Task: estimate the LDA result for LaBC (I4mm).
Answer: N(E) within ~0.2 eV of EF 0.579 states/eV per atom and ⟨vF⟩ 3.165 10⁵ m/s

Task: estimate the SevenNet-l3i5 (machine-learned potential) result for hexagonal-diamond germanium (P63/mmc, No. 194) (+3.6% isotropic strain within the (0001) plane) (remark: without LO-TO splitting).
Answer: highest Γ-point phonon frequency 215 1/cm
Measurements on unstrained Ge (4-layer polytype, P63/mmc) find a highest zone-centre phonon of 299 cm⁻¹ (powder, Raman).

Q: What does PET-OMat-S (machine-learned potential) give for iridium ruthenium silicide (IrRu3Si4) (Pm, No. 6)?
A: The softest optical mode frequency at q = 0 (negative if unstable) is 106.5 1/cm.

Task: estimate the HSE06 result for ordered Al0.75In0.25Sb (P-43m, No. 215).
Answer: computed E_gap 1.5 eV